{"formula": "InBAl2N4", "sg": "P3m1", "xc": "PBE", "volume [Å³/atom]": 10.7}
{"formula": "CdSnSb2 (cadmium tin antimonide)", "sg": "R3m", "xc": "PBEsol", "volume [Å³/atom]": 34.3}
{"formula": "Ag2HfWS6 (silver hafnium tungsten sulfide)", "sg": "R3", "xc": "PW91", "theoretical smallest direct gap [eV]": 0.592}
{"formula": "SrPbHf2O6 (strontium lead hafnium oxide)", "sg": "P4/mmm", "xc": "PBEsol", "remark": "doubtful", "hole mass (harmonic mean over directions) [m_e]": 1.473}
{"formula": "ordered W0.4Mo0.6", "sg": "C2/m", "case": "-1.5% axial strain in the [100] direction", "xc": "r2SCAN", "volume [Å³/atom]": 15.7}
{"formula": "rock-salt germanium selenide", "xc": "HSE06", "theoretical smallest direct gap [eV]": 0.159, "experimental value": "GeSe (Pnma): smallest direct gap 1.15 eV (single crystal, room-temperature absorption)"}
{"formula": "K2NaGaP2 (potassium sodium gallium phosphide)", "sg": "Ibam", "case": "-1.5% axial strain in the [010] direction", "xc": "PBE+D4", "remark": "doubtful", "hole mass (harmonic mean over directions) [m_e]": 0.524}
{"formula": "NaBi2", "sg": "Fd-3m", "xc": "PET-OMAD-S (machine-learned potential)", "volume [Å³/atom]": 33.1}
{"formula": "NbPtSi2 (niobium platinum silicide)", "sg": "Pmmm", "xc": "SCAN", "density of states within about 0.2 eV of the Fermi level [states/eV per atom]": 0.562, "mean Fermi velocity [10⁵ m/s]": 5.039}
{"formula": "H2TaNbO6", "sg": "R32", "xc": "LDA", "density [g/cm³]": 7.077, "mean distance to the nearest neighbour [Å]": 1.551, "lattice constant a [Å]": 4.621, "lattice constant c [Å]": 28.31, "mean distance from the H site to its 3 nearest neighbours [Å]": 1.444}
{"formula": "VMoS5 (vanadium molybdenum sulfide)", "sg": "I4mm", "xc": "PBE", "density of states within about 0.2 eV of the Fermi level [states/eV per atom]": 0.673}
{"formula": "MnFeNi2", "sg": "P4/mmm", "case": "-1% biaxial strain in the (001) plane", "xc": "RPBE", "density of states within about 0.4 eV of the Fermi level [states/eV per atom]": 0.959, "largest spin moment on one atom [μB]": 3.146, "energy relative to the unstrained cell [meV/atom]": 1.582, "mean in-plane stress, positive in tension [GPa]": -2.153}
{"formula": "PtS2", "case": "sheet", "xc": "SCAN", "electron affinity [eV]": 4.45}
{"formula": "Zr3Si5C8", "sg": "P-4", "xc": "LDA", "volume [Å³/atom]": 12.1}
{"formula": "V2InC", "sg": "P63/mmc", "case": "-1.5% biaxial strain in the (0001) plane", "xc": "SevenNet-l3i5 (machine-learned potential)", "energy relative to the unstrained cell [meV/atom]": 4.936, "mean in-plane stress, positive in tension [GPa]": -4.007}
{"formula": "SnSSe", "case": "ultrathin sheet", "xc": "PBEsol", "lattice constant a [Å]": 3.724, "mean distance to the nearest neighbour [Å]": 2.626, "height between the outermost atoms [Å]": 3.063}